Zn4TeSSe2 (#6) by PBEsol -> polycrystalline longitudinal sound velocity 4.354 km s⁻¹, transverse acoustic velocity v_T in polycrystalline form 2.295 km s⁻¹, θ_D from elastic constants 269.0 K
In4Al3GaSb8 (I-4m2) by PET-MAD-S 1.6+D3(BJ) (machine-learned potential) -> polycrystalline longitudinal sound velocity 3.862 km s⁻¹, transverse acoustic velocity v_T in polycrystalline form 2.091 km s⁻¹, θ_D from elastic constants 219.8 K
BaCa3Zn2N4 (Amm2) by PBE -> polycrystalline longitudinal sound velocity 5.099 km s⁻¹, transverse acoustic velocity v_T in polycrystalline form 2.703 km s⁻¹, θ_D from elastic constants 341.8 K
InGa3Sb4 (#215) by WC -> polycrystalline longitudinal sound velocity 3.901 km s⁻¹, transverse acoustic velocity v_T in polycrystalline form 2.164 km s⁻¹, θ_D from elastic constants 229.3 K
CaMgGe (#216) by PET-OMat-S (machine-learned potential) -> polycrystalline longitudinal sound velocity 4.863 km s⁻¹, transverse acoustic velocity v_T in polycrystalline form 2.918 km s⁻¹, θ_D from elastic constants 323.7 K
SrSi2 (P4332) by PET-MAD-S 1.6 (machine-learned potential) -> polycrystalline longitudinal sound velocity 5.255 km s⁻¹, transverse acoustic velocity v_T in polycrystalline form 2.725 km s⁻¹, θ_D from elastic constants 318.1 K; vs measured: Debye temperature 380 K (polycrystal, from elastic constants, quoted from Hashimoto et al.)
Ca3CO (#221) by PBEsol -> polycrystalline longitudinal sound velocity 7.325 km s⁻¹, transverse acoustic velocity v_T in polycrystalline form 4.532 km s⁻¹, θ_D from elastic constants 568.3 K
CoCuAl (#216) by SevenNet-l3i5 (machine-learned potential) -> polycrystalline longitudinal sound velocity 5.243 km s⁻¹, transverse acoustic velocity v_T in polycrystalline form 1.728 km s⁻¹, θ_D from elastic constants 241.9 K
Ge3SnSi2N8 (Pm) by PET-OMat-S (machine-learned potential) -> polycrystalline longitudinal sound velocity 7.401 km s⁻¹, transverse acoustic velocity v_T in polycrystalline form 3.875 km s⁻¹, θ_D from elastic constants 554.1 K
Sn4Si3Ge (#8) by PET-OMat-S (machine-learned potential) -> polycrystalline longitudinal sound velocity 4.498 km s⁻¹, transverse acoustic velocity v_T in polycrystalline form 2.646 km s⁻¹, θ_D from elastic constants 286.3 K
zinc-blende InAs (F-43m) by PET-MAD-S 1.6 (machine-learned potential) -> polycrystalline longitudinal sound velocity 3.948 km s⁻¹, transverse acoustic velocity v_T in polycrystalline form 2.057 km s⁻¹, θ_D from elastic constants 224.6 K; vs measured: longitudinal speed of sound 4.2 km/s, transverse speed of sound 2.35 km/s, Debye temperature 249 K (sphalerite, 0 K)
Al5InP4As2 (#8) by GFN1-xTB (tight binding) -> polycrystalline longitudinal sound velocity 5.679 km s⁻¹, transverse acoustic velocity v_T in polycrystalline form 3.021 km s⁻¹, θ_D from elastic constants 357.3 K
AuCu3-type YIn3 by PET-MAD-S 1.6 (machine-learned potential) -> polycrystalline longitudinal sound velocity 3.486 km s⁻¹, transverse acoustic velocity v_T in polycrystalline form 1.911 km s⁻¹, θ_D from elastic constants 218.3 K
ZnCdHg2S4 (P-42m) by PBEsol -> polycrystalline longitudinal sound velocity 3.740 km s⁻¹, transverse acoustic velocity v_T in polycrystalline form 1.597 km s⁻¹, θ_D from elastic constants 186.9 K
MgCd2Zn3O6 (#157) by PBE -> polycrystalline longitudinal sound velocity 5.296 km s⁻¹, transverse acoustic velocity v_T in polycrystalline form 2.422 km s⁻¹, θ_D from elastic constants 339.6 K
CdO (cadmium(II) oxide) (#225) by PBE+D3(BJ) (remark: doubtful) -> polycrystalline longitudinal sound velocity 5.180 km s⁻¹, transverse acoustic velocity v_T in polycrystalline form 2.639 km s⁻¹, θ_D from elastic constants 371.4 K; vs measured: Debye temperature 415 K (cubic)
MgZnCd2O4 (#6) by PBEsol -> polycrystalline longitudinal sound velocity 5.215 km s⁻¹, transverse acoustic velocity v_T in polycrystalline form 2.191 km s⁻¹, θ_D from elastic constants 306.7 K
NaCl-type yttrium monophosphide by WC -> polycrystalline longitudinal sound velocity 6.225 km s⁻¹, transverse acoustic velocity v_T in polycrystalline form 3.709 km s⁻¹, θ_D from elastic constants 436.3 K
SnSiGe2O8 (#2) by PBE -> polycrystalline longitudinal sound velocity 7.996 km s⁻¹, transverse acoustic velocity v_T in polycrystalline form 4.590 km s⁻¹, θ_D from elastic constants 705.3 K
Ca2CdC3N6 (C2/m) by PBEsol -> polycrystalline longitudinal sound velocity 5.883 km s⁻¹, transverse acoustic velocity v_T in polycrystalline form 2.546 km s⁻¹, θ_D from elastic constants 356.6 K
Li9BiSb2 (Immm) by PBEsol -> polycrystalline longitudinal sound velocity 4.075 km s⁻¹, transverse acoustic velocity v_T in polycrystalline form 2.541 km s⁻¹, θ_D from elastic constants 321.1 K
MnCoPdNi (#25) by PBEsol -> polycrystalline longitudinal sound velocity 5.609 km s⁻¹, transverse acoustic velocity v_T in polycrystalline form 2.961 km s⁻¹, θ_D from elastic constants 428.1 K
RbCdF3 (rubidium cadmium trifluoride) (#221) by RPBE -> polycrystalline longitudinal sound velocity 3.982 km s⁻¹, transverse acoustic velocity v_T in polycrystalline form 2.021 km s⁻¹, θ_D from elastic constants 253.5 K; vs measured: longitudinal speed of sound 4.387 km/s (perovskite (cubic), 298 K, Hill average from single-crystal constants, ultrasonic pulse), transverse speed of sound 2.274 km/s (perovskite (cubic), 298 K, Hill average from single-crystal constants, ultrasonic pulse), Debye temperature 294.5 K (perovskite (cubic), 298 K, from elastic constants, from room-temperature elastic constants, Hill average)
SnSi3C4 (#215) by MACE-MPA-0+D3(BJ) (machine-learned potential) -> polycrystalline longitudinal sound velocity 8.632 km s⁻¹, transverse acoustic velocity v_T in polycrystalline form 5.037 km s⁻¹, θ_D from elastic constants 736.9 K
Mg2Si (Fm-3m) by PBE -> polycrystalline longitudinal sound velocity 7.652 km s⁻¹, transverse acoustic velocity v_T in polycrystalline form 4.815 km s⁻¹, θ_D from elastic constants 568.1 K; vs measured: Debye temperature 398 K
Sn2Si3GeN8 (Pm) by PBEsol -> polycrystalline longitudinal sound velocity 6.947 km s⁻¹, transverse acoustic velocity v_T in polycrystalline form 3.737 km s⁻¹, θ_D from elastic constants 536.2 K
3C-carborundum by SevenNet-l3i5 (machine-learned potential) -> polycrystalline longitudinal sound velocity 10.70 km s⁻¹, transverse acoustic velocity v_T in polycrystalline form 6.276 km s⁻¹, θ_D from elastic constants 945.9 K; vs measured: longitudinal speed of sound 11.2 km/s (cubic), Debye temperature 1200 K (3C, quoted as acoustic-phonon Debye temperature, approximate); SiC (phase not stated): transverse speed of sound 7.8 km/s (ceramic, armour-grade tile, density 3.154 g/cm3, ultrasonic)
fcc La (Fm-3m) by PET-OMat-S (machine-learned potential) -> polycrystalline longitudinal sound velocity 2.394 km s⁻¹, transverse acoustic velocity v_T in polycrystalline form 1.324 km s⁻¹, θ_D from elastic constants 132.2 K; vs measured: Debye temperature 132 K (fcc); La (P63/mmc): transverse speed of sound 1.5 km/s; La (α, P63/mmc): longitudinal speed of sound 2770 m/s
LaYAl6 (#187) by PBEsol -> polycrystalline longitudinal sound velocity 5.730 km s⁻¹, transverse acoustic velocity v_T in polycrystalline form 3.337 km s⁻¹, θ_D from elastic constants 403.1 K
Sc2AlInN4 (#47) by LDA -> polycrystalline longitudinal sound velocity 8.709 km s⁻¹, transverse acoustic velocity v_T in polycrystalline form 5.217 km s⁻¹, θ_D from elastic constants 782.7 K
CdMgZn2Se2Te2 (Cmm2) by PBE -> polycrystalline longitudinal sound velocity 3.731 km s⁻¹, transverse acoustic velocity v_T in polycrystalline form 1.925 km s⁻¹, θ_D from elastic constants 208.9 K
In2Ga4AsN5 (#8) by PET-OMat-S (machine-learned potential) -> polycrystalline longitudinal sound velocity 5.685 km s⁻¹, transverse acoustic velocity v_T in polycrystalline form 3.141 km s⁻¹, θ_D from elastic constants 424.1 K